First-principles data

formula & space group & system & functional & result & expt. \\
\hline
BiHf$_3$Ru$_4$ & Im$\bar{3}$m, No. 229 & - & r2SCAN+rVV10 & shear modulus G 67 GPa; elastic modulus (E) 180 GPa & - \\
Ta4Ga2C3 & P63/mmc & - & r2SCAN meta-GGA & mass per unit volume 12.25 g/cm^3; formation energy ΔE$_{cp}$ relative to the most competing phases -7 meV/atom; cohesive energy E$_c$ 7.30 eV atom⁻¹; electronic DOS g(E$_F$) 0.11 per eV per atom & - \\
lanthanum oxynitrate (LaO(NO$_3$)) & Pcca, No. 54 & - & r2SCAN meta-GGA & bulk modulus K 55 GPa & - \\
Cs$_3$In$_2$Sb$_3$ & Cmcm, No. 63 & - & r2SCAN meta-GGA & ΔE$_f$ -0.53 eV atom⁻¹ & - \\
CrGaMoO$_9$V$_3$ & P321, No. 150 & - & HSE06 hybrid DFT & ΔE$_f$ -2.36 eV atom⁻¹ & - \\
cesium hexafluoroarsenate (CsAsF$_6$) & R$\bar{3}$m, No. 166 & - & r2SCAN meta-GGA & mass per unit volume 3.76 g/cm^3; formation energy ΔE$_{cp}$ relative to the most competing phases 5 meV/atom; cohesive energy E$_c$ 3.76 eV atom⁻¹ & - \\
GeS$_3$Si(001) surface & P1, No. 1 & - & band alignment in G0W0 (on r2SCAN's bands) & G0W0 ionization potential of the most stable surface 5.92 eV; electron affinity χ at the G_0W_0 level 2.96 eV & - \\
OSb$_3$Zr$_5$ & P6$_3$/mcm, No. 193 & - & r2SCAN meta-GGA & ΔE$_f$ -1.22 eV atom⁻¹ & - \\
GeSc$_2$Se$_4$ & Fd$\bar{3}$m, No. 227 & spin polarisation off & r2SCAN+rVV10 & atomic volume 25.5 Å³/atom & - \\
Co$_3$O$_{24}$V$_8$ & P$\bar{1}$, No. 2 & - & r2SCAN+U & largest site-resolved magnetic moment 2.96 μ_B; saturation magnetization 0.00 T; energy by which FM order is favored over the best competing order -3 meV per magnetic atom & - \\
Ca$_2$MgTe$_3$ & P6$_3$/mcm, No. 193 & - & r2SCAN+rVV10 & net spin moment 0.00 μ_B/atom & - \\
potassium cyanamide (K$_2$CN$_2$) & C2/m, No. 12 & - & r2SCAN meta-GGA & stabilisation energy of the self-trapped hole relative to the delocalised hole 0.55 eV; self-trapped hole level depth 1.33 eV & - \\
HfO$_8$Pb$_3$(21$\bar{1}$) surface & P2/c, No. 13 & - & r2SCAN meta-GGA & energy of adsorption E$_{ad}$ of H bound to an anion -2.30 eV & - \\
IrO$_4$Ta & I4$_1$md, No. 109 & - & HSE06 hybrid DFT & calculated electronic band gap 2.51 eV & - \\
V$_{26}$Zr(310) surface & Im$\bar{3}$m, No. 229 & - & r2SCAN meta-GGA & γ$_{surf}$ 2.48 J m⁻² & - \\
LiBeGa4As5 & I-4 & - & HSEsol & net spin moment 0.00 μ_B/atom & - \\
Nd$_4$PbTe$_3$ & I4/mmm, No. 139 & - & r2SCAN+rVV10 & ΔE$_f$ -1.53 eV atom⁻¹ & - \\
AgCu$_2$Ti$_3$ & P4/nmm, No. 129 & - & r2SCAN meta-GGA & calculated electronic band gap 0.00 eV & - \\
BiCuS2 & C2/m & - & r2SCAN+D4 & atomic volume 21.8 Å³/atom & BiCuS2 (Pnma): volume = 21.85 Å³/atom (diffraction) \\
Fe9Sn5 & P-6m2 & - & r2SCAN meta-GGA & atomic volume 15.8 Å³/atom & - \\
TaV3Te2 & C2/m & - & PBEsol, with faces that a learned potential relaxed and DFT didn't & formation energy of a 5 nm nanoparticle from MLIP-relaxed slabs (no DFT relaxation) -0.050 eV atom⁻¹ & - \\
Na3PtAg2Sn3 & Cmc21 & (201) surface & r2SCAN meta-GGA & γ$_{surf}$ 0.52 J m⁻² & - \\
Ba2Bi2O7 & R-3m & - & HSE06 hybrid DFT & calculated electronic band gap 0.00 eV & - \\
C$_4$Hf$_3$Ti & Pm$\bar{3}$m, No. 221 & - & r2SCAN meta-GGA & mass per unit volume 10.95 g/cm^3; formation energy ΔE$_{cp}$ relative to the most competing phases 47 meV/atom; cohesive energy E$_c$ 7.79 eV atom⁻¹; electronic DOS g(E$_F$) 0.12 per eV per atom & - \\